Calculated properties

InAl5Sb6 in Pm was studied in r2SCAN, where its lattice parameter along the a axis equals 7.649 Å, its cell length b equals 4.415 Å and its unit-cell parameter c equals 10.81 Å.
Within r2SCAN+D3(BJ), C substituting for S (site 8 of 8) in ZnS in P3m1 (1 in 24) (remark: doubtful: it includes the strain energy of another functional's geometry) is found to have an energy of substitution of 6.42 eV.
The (311) facet of α′-Ag3In in Pm-3m (7.5 Å slab) was studied in rMS-RPBEl, where its work function Φ equals 4.09 eV.
The (001) surface of HgCd2 in I4/mmm (13.0 Å film) was studied in r2SCAN, where its work function Φ equals 3.87 eV.
A neutral C vacancy in Zr4InC2Se in P-6m2 (32-atom cell) was studied in MGGAC, where its density of electronic states g(E) within roughly 0.4 eV on either side of the Fermi level equals 0.351 states/eV per atom.
UCuGa in P63/mmc was studied in HSE06, where its density of electronic states g(E) within roughly 0.2 eV on either side of the Fermi level equals 0.323 states/eV per atom, its spin polarization ratio near the Fermi energy equals 0.99 % and its maximum local spin moment equals 2.381 μ_B.
A neutral Ni-site vacancy in YNiZnSi2 in I-4m2 (calculated in a cell of 25 atoms) was studied in PBEsol, where its density of electronic states g(E) within roughly 0.4 eV on either side of the Fermi level equals 0.260 states/eV per atom.
Nb5AlSn2 in I4/mcm was studied in PET-OMat-S (machine-learned potential), where its C44 equals 48.59 GPa, its Poisson's ratio (Hill) equals 0.314, its polycrystalline longitudinal sound velocity equals 5.384 km s⁻¹, its transverse sound velocity vt of the polycrystalline aggregate equals 2.804 km s⁻¹ and its Debye temperature ΘD from the average sound velocity equals 351.2 K. In experiments on it, the Debye temperature is 340 K (tetragonal W5Si3-type, ceramic, calorimetric, low-temperature specific heat).
ScVAu4 in P4/mmm was studied in PET-OMat-S (machine-learned potential), where its ΔHf equals -0.42 eV atom⁻¹.
Within HISS+SOC, Cu4Zn2Ge2S4Te3Se in P1 is found to have a calculated E_gap of 1.41 eV.
Within r2SCAN, Sr2Cu2BiSb in C2/m is found to have a theoretical density of 6.519 g/cm^3, a nearest-neighbor distance averaged over all atoms of 2.875 Å, a lattice parameter along the a axis of 19.52 Å, a cell length b of 4.567 Å, a unit-cell parameter c of 7.918 Å and a conventional unit-cell parameter β of 113.9 °.
Within rMS-RPBEl, the (100) facet of Y2Pd2Au in P4/mbm (7.4 Å slab) (remark: doubtful: it includes the strain energy of another functional's geometry) is found to have a surface formation energy of 1.22 J/m2.